Computed values

We ran PBEsol on N-phase NaNbO$_3$ and found that its calculated bandgap is 2.7 eV. Measurements on NaNbO3 (Pbcm) find a band gap of 3.4 eV (approximate typical value).
When Ba$_2$TiSnO$_6$ (No. 123) (under biaxial strain of -1% in the (110) plane) is calculated with GLLB-SC, the calculated bandgap is 4.0 eV.
When GaAl$_2$Sb$_3$ (No. 156) (uniaxial strain ε = -1.2% along [0001]) is calculated with GW (G0W0@PBE), the calculated bandgap is 0.7 eV.
When VTiC$_2$ (No. 187) is calculated with r2SCAN, the calculated bandgap is 0.0 eV.
When InHF$_2$ (No. 123) (under biaxial strain of -2.4% in the (001) plane) is calculated with HSE06@PBE, the calculated bandgap is 2.5 eV.
We ran PBE on MnFe$_2$CoB$_2$ (No. 8) (under biaxial strain of -0.8% in the (001) plane) and found that its calculated bandgap is 0.0 eV.
When Ti$_3$AlC (No. 221) is calculated with LDA, the calculated bandgap is 0.0 eV.
When ZnO (P4/nmm) is calculated with r2SCAN, the calculated bandgap is 0.0 eV. When ZnO (phase not stated) is measured, the band gap is 3.2 eV (near room temperature).
We ran PBE on AgGa (No. 65) and found that its calculated bandgap is 0.0 eV.
We ran PBEsol on NdAuAl (No. 194) and found that its calculated bandgap is 0.0 eV.
When Ag$_6$InSn (No. 123) (+2% biaxial strain parallel to (100), zero out-of-plane strain) is calculated with PBE, the calculated bandgap is 0.0 eV.
When HfZrMo$_2$N$_4$ (No. 25) is calculated with LDA, the calculated bandgap is 0.0 eV.
We ran HSE06 on anatase TiO2 (I41/amd) and found that its calculated bandgap is 3.5 eV. Experimentally, it has a band gap of 3.2 eV (anatase, bulk value).
When rock-salt SrTe (No. 225) is calculated with GW (G0W0@PBE), the calculated bandgap is 2.8 eV. Measurements on SrTe (Fm-3m) find a smallest direct gap of 3.6 eV (optical spectroscopy).
When cubic Ba$_2$BiTaO$_6$ (No. 225) is calculated with LDA, the calculated bandgap is 2.5 eV. As measured, Ba2BiTaO6 (R-3) has a band gap of 3.2 eV (film, 40 nm, optical absorption).
We ran HSE06 on Ba$_2$ZrTiO$_6$ (No. 99) and found that its calculated bandgap is 4.0 eV. Measurements on Ba2ZrTiO6 (alloy, Pm-3m) find a band gap of 3.3 eV (diffuse reflectance).